DFT results

[DD-r2SCANH with spin-orbit coupling] Se₃TeZn₄ in R3m: calculated band gap = 1.56 eV
[DD-RSH-CAM with spin-orbit coupling] GaLuO₃ in P6₃cm: calculated band gap = 6.01 eV
[r2SCAN] Mg₆MnO₈ in Fm3̄m: calculated band gap = 3.35 eV
[r2SCAN] GeScSi in Cmcm: calculated band gap = 0.00 eV
[r2SCAN+rVV10] As₂CdGeRb in P1̄: calculated band gap = 1.04 eV
[HSE06] GdKTe₆Th in Amm2: calculated band gap = 0.42 eV
[an optimally tuned hybrid with spin-orbit coupling] Ba₂HfO₄ in I4/mmm: calculated band gap = 5.52 eV
[HSE06] Bi₂BrO₄Y in P4/mmm: calculated band gap = 2.23 eV
[HSE06] Nd₂SnTe in I4₁/amd (remark: 4f levels left out): calculated band gap = 0.00 eV
[r2SCAN] CeCoGe₂ in Cmcm: calculated band gap = 0.00 eV; vs lab value: band gap = 0 eV (a metal, no gap)
[HSE06] CdHg₂S₃ in Cc: calculated band gap = 0.92 eV
[DD-r2SCANH with spin-orbit coupling] MgSe₅Zn₄ in P3m1: calculated band gap = 2.88 eV
[HSE06] GaLa₂N₃ in C2/c: calculated band gap = 2.63 eV
[r2SCANh] indium tellurate (In₂TeO₆) in P321: calculated band gap = 3.04 eV
[HSE06] cadmium pyrovanadate (Cd₂V₂O₇) in C2/m: calculated band gap = 4.10 eV
[HSE06+D3] ZrGeTe3 in Pnma: calculated band gap = 0.38 eV
[HSE06] cubic trihafnium tetranitride: calculated band gap = 1.95 eV; vs lab value: band gap = 2.05 eV (soft X-ray absorption and emission spectroscopy)
[HSE06] Sr3In2P4 in Pnnm: calculated band gap = 1.31 eV
[r2SCAN] MnAl3 in P63/mmc: calculated band gap = 0.00 eV; vs lab value: MnAl3 (phase not stated): band gap = 0 eV (metallic, no gap)
[HSE06+D3] arsenious sulfide (As₂S₃) in P2₁/c: calculated band gap = 2.51 eV; vs lab value: band gap = 2.5 eV (monoclinic)
[r2SCAN] CaZn₂ in P6₃/mmc: calculated band gap = 0.00 eV
[HSE06] Cd₃Cl₃Sb in Pm: calculated band gap = 1.44 eV
[HSE06] silver orthovanadate (Ag₃VO₄) in I4̄2m: calculated band gap = 2.02 eV
[r2SCAN] La₂PtZn in Fm3̄m: calculated band gap = 0.00 eV